formula & symmetry & case & functional & result & measured \\
\hline
CdSb2O6 & P42/mnm & (110) surface & DFT (r2SCAN) & surface energy 1.1 J/m^2 & - \\
KPb$_{2}$BiSe$_{2}$S$_{2}$ & R-3m & - & r²SCAN+rVV10 & E$_{form}$ -0.8 eV atom⁻¹ & - \\
Sr$_{6}$Mn$_{2}$TiGe$_{3}$O$_{18}$ & Pmmm & - & DFT (r2SCAN) & E$_{form}$ -2.7 eV atom⁻¹ & - \\
L12 TiCo3 & Pm-3m & - & DFT-PBEsol & atomic volume 11 Å3/atom & volume 11.80 Å³/atom (diffraction) \\
sodium bismuthate (NaBiO$_{3}$) & P-1 & - & r²SCAN+rVV10 & E$_{form}$ -1.3 eV atom⁻¹ & - \\
NaCuHgHfO$_{4}$ & P-1 & - & hybrid DFT (HSE06) & total magnetic moment per atom 0.0 μB/atom & - \\
zinc orthoperiodate (Zn$_{5}$I$_{2}$O$_{12}$) & P312 & - & DFT (r2SCAN) & density 6.26 g/cm^3; formation energy ΔE$_{cp}$ relative to the most competing phases 67 meV atom⁻¹; cohesive energy 3.25 eV atom⁻¹ & - \\
Ta$_{4}$V$_{2}$Re$_{4}$O$_{29}$ & R32 & - & G₀W₀@r²SCAN & calculated E$_{g}$^G₀W₀ 2.20 eV & - \\
Ta$_{19}$O$_{20}$ & Cmmm & - & DFT (r2SCAN) & E$_{form}$ -2.2 eV atom⁻¹ & - \\
Sc$_{2}$Mg$_{2}$Zr$_{4}$Nb$_{2}$Al$_{9}$ & R-3m & - & DFT (r2SCAN) & density 4.41 g/cm^3; formation energy ΔE$_{cp}$ relative to the most competing phases 32 meV atom⁻¹; cohesive energy 4.62 eV atom⁻¹; DOS at the Fermi level 0.45 per eV per atom & - \\
ScInTe2 & R-3m & (0001) surface & DFT (r2SCAN) & surface energy 0.1 J/m^2 & - \\
SmCo2Si2 & I4/mmm & (116) surface, no spin & DFT (r2SCAN) & surface energy 1.9 J/m^2 & - \\